Computed values

Within r2SCAN, the (10$\bar{1}$0) surface plane of HfNi$_2$Sb [P6$_3$/mmc] (7.2 Å thick) is found to have an electron work function of 3.9 eV.
In the lab, bulk Si (diamond, Fd-3m) shows a smallest direct gap of 3.4 eV (approximate). Within HSE06@PBE, the (110) surface plane of Si-I (15.5-Å-thick slab passivated with hydrogen) is found to have a calculated minimum direct energy gap of 1.513 eV.
Experiment gives bulk Sn (Fd-3m) a band gap of 0 eV (at an unstated temperature). The (001) surface plane of α-Sn [Fd$\bar{3}$m] (6.5-Å-thick slab passivated with hydrogen) was studied in PBEsol, where its calculated minimum direct energy gap equals 1.159 eV.
GaAl$_3$PSb$_3$ [Amm2] was studied in PBE+D4 (remark: doubtful: the gap is so narrow that the bands may be inverted), where its hole conductivity effective mass (directional harmonic mean) equals 0.165 m_0.
Within PBEsol, the (100) surface plane of K$_2$HgO$_2$ [I4/mmm] (7.8 Å thick) is found to have an avg. NN distance r$_{NN}$ of 2.176 Å, a film thickness (nucleus to nucleus) of 6.066 Å and a smallest interatomic separation of 1.966 Å.
InGa$_2$Sb$_3$ [Cm] was studied in SevenNet-0 (machine-learned potential), where its compression modulus equals 38 GPa.
Within LDA, the (100) surface of TiNbO4 [Cmmm] (9.9 Å film) is found to have an avg. NN distance r$_{NN}$ of 1.896 Å, a film thickness (nucleus to nucleus) of 9.025 Å and a smallest interatomic separation of 1.805 Å.
CdHg$_2$S$_3$ [P3m1] was studied in PBEsol, where its enthalpy of formation equals -0.3 eV atom⁻¹.
Within bond-order (force field), Cd2TeSe [P-4m2] is found to have a maximum phonon frequency at Γ (simulation cell) of 218.4 cm⁻¹ and a mixing enthalpy with respect to F$\bar{4}$3m CdSe and F$\bar{4}$3m CdTe of 8.488 meV/atom.
When PbBi2Te4 (R-3m) is measured, the formation enthalpy is -168.5 kJ/mol (298 K). Within rev-vdW-DF2, PbBi2Te4 [R3m] is found to have an enthalpy of formation of -0.2 eV atom⁻¹.
Within PET-MAD-S 1.6 (machine-learned potential), the (110) surface plane of L10 AuCu [P4/mmm] (12.0 Å thick) is found to have an E$_{surf}$ of 1.3 J/m^2.
Within PBE, the (010) surface plane of Ti$_2$PtNiSi$_2$ [P2$_1$/m] (5.6 Å thick) (remark: doubtful: it includes the strain energy of another functional's geometry) is found to have an E$_{surf}$ of 2.4 J/m^2.